Simulation summary

compound, space group, case, lab value, method, remark, result
SbGaN2, P3m1, -, -, DFT (PBE), -, density 5.346 g/cm³; mean distance to the nearest neighbour 2.033 Å; lattice constant a 3.264 Å; lattice constant c 7.389 Å; mean distance from the Sb site to its 4 nearest neighbours 2.441 Å
Au-Zn compound Au3Zn, R-3m, -, -, PET-OMat-S (machine-learned potential), -, bulk modulus 118 GPa
Sc2GeSiO7, Cm, -, -, DFT (PBEsol), -, shortest distance from Ge to its first shell of neighbours 1.746 Å; longest distance from Ge to its first shell of neighbours 1.756 Å
TaSbO5, I4mm, at 6 gigapascals, -, DFT (PBE), -, calculated smallest direct gap 2.128 eV
ordered Ta0.4Nb0.6N, Cm, -, -, PET-MAD-S 1.6 (machine-learned potential), without LO-TO splitting, highest zone-center phonon 711 cm⁻¹
hafnium tin oxide (Hf3SnO8), P-43m, at 2.5 gigapascals, -, DFT-LDA, -, lattice constant a 5.018 Å; density 10.28 g/cm³; mean distance to the nearest neighbour 2.037 Å; shortest distance from O to its first shell of neighbours 1.964 Å; longest distance from O to its first shell of neighbours 2.089 Å; change in volume -0.958 %
magnesium cadmium nickel fluoride (MgCdNiF6), P-31c, -, -, r2SCAN meta-GGA, -, largest spin moment on one atom 1.760 μB
ordered Ge0.75Si0.25, P-6m2, "uniaxially strained by +3% along [0001], zero transverse strain", -, HSEsol, -, calculated smallest direct gap 1.030 eV
hexagonal hafnium diboride, -, -, -, SCAN, -, density of states within about 0.2 eV of the Fermi level 0.096 states/eV per atom
Mo2S3Se, P21/m, +2.4% biaxial strain in the (001) plane, -, GFN1-xTB (tight binding), doubtful: it relaxed to a cell whose proportions differ from the given one's by over 8%, "energy relative to the unstrained cell 11.36 meV/atom; mean in-plane stress, positive in tension 3.947 GPa"
CsYV2O7, Pmc21, -, -, PBE+U, -, magnetic moment 0.00 μB per atom
platinum cobalt titanium silicide (PtCo3Ti2Si2), Pm, -, -, DFT (PBEsol), -, volume 12.6 Å³ per atom
ordered Pb2SnS2Te0.5Se0.5, Amm2, -, -, DFT (PBE), -, volume 29.6 Å³ per atom
CdAs2O6, P-31m, +1.5% biaxial strain in the (0001) plane, -, DFT (PBEsol), -, strain normal to the (0001) plane -1.290 %
platinum(II) sulfide (PtS), -, atomically thin sheet, -, rev-vdW-DF2, without LO-TO splitting, highest zone-center phonon 324 cm⁻¹
scandium indium aluminum nitride (Sc2In3AlN6), Pmm2, at 4 gigapascals, -, DFT (PBEsol), -, hole mass (harmonic mean over directions) 0.474 m_e
palladium cobalt silicide (PdCoSi4), R-3m, at 10 gigapascals, -, DFT (PBEsol), -, volume 13.3 Å³ per atom
Ca3SiO, Imma, "biaxially strained by +2% in the (001) plane, cell otherwise fixed", -, DFT (PBE), -, mean distance to the nearest neighbour 2.541 Å; shortest distance from Ca to its first shell of neighbours 2.401 Å; longest distance from Ca to its first shell of neighbours 2.428 Å
TlAlPAs, P3m1, -, -, PET-OMat-S (machine-learned potential), -, formation energy -0.13 eV per atom
sarcopside-type Ni3P2O8, -, -, -, LAK, -, largest spin moment on one atom 1.740 μB
Sr2WO5, Pnma, -, "Sr2WO5 (Pna21): band gap 4.0 eV (powder, UV-vis diffuse reflectance)", HSE06@PBE, -, calculated band gap 4.55 eV
scandium niobate (ScNbO4), Pmn21, -, -, PBE+rVV10L, doubtful: it includes the strain energy of another functional's geometry, formation energy -2.93 eV per atom
InP, P63/mmc, -, InP (F-43m): volume 25.41 Å³/atom (diffraction), GFN1-xTB (tight binding), -, volume 20.6 Å³ per atom
indium aluminum nitride (InAl2N3), Cmc21, -0.75% strain applied along the [001] axis, -, r2SCAN meta-GGA, -, longest distance from In to its first shell of neighbours 2.154 Å; mean transverse strain 0.163 %
zinc-blende cadmium sulfide, F-43m, -, "CdS (P63mc): Poisson's ratio 0.38, longitudinal speed of sound 4.5 km/s (single crystal, 300 K, piezoelectrically active mode), Debye temperature 215 K (from elastic constants, low-temperature limit, T = 0); CdS (wurtzite, P63mc): transverse speed of sound 1.84 km/s", PW91, -, Poisson's ratio (Hill average) 0.361; longitudinal speed of sound in a polycrystal 4.130 km/s; transverse speed of sound in a polycrystal 1.927 km/s; elastic Debye temperature 217.7 K
ordered LiGa0.5Al0.5O2, Pc, -, -, DFT (PBEsol), -, volume 10.5 Å³ per atom
PdPtGeSi, Pm, +0.8% strain applied along the [100] axis, -, DFT (PBEsol), -, volume 15.4 Å³ per atom
cadmium tin telluride (CdSnTe2), P-6m2, -, -, HSE06 hybrid DFT, -, calculated band gap 0.00 eV
tungsten molybdenum silicide (W2MoSi6), C2/m, under biaxial strain of +0.5% in the (010) plane, -, r2SCAN meta-GGA, -, lowest optical phonon at the zone centre (negative if imaginary) 130.5 cm⁻¹
hafnium titanium nitride (Hf2Ti5N7), Immm, -, -, PET-OMAD-S (machine-learned potential), -, shear modulus (Hill average) 147.7 GPa; Young's modulus (Hill average) 371.6 GPa; Poisson's ratio (Hill average) 0.258; longitudinal speed of sound in a polycrystal 7.389 km/s; transverse speed of sound in a polycrystal 4.222 km/s; elastic Debye temperature 649.7 K
ordered W0.5Mo0.5O3, P4/nmm, -, -, DFT (PBEsol), -, volume 13.9 Å³ per atom
LaSbSc2O6, R32, at 12 gigapascals, -, r2SCAN meta-GGA, -, volume 12.3 Å³ per atom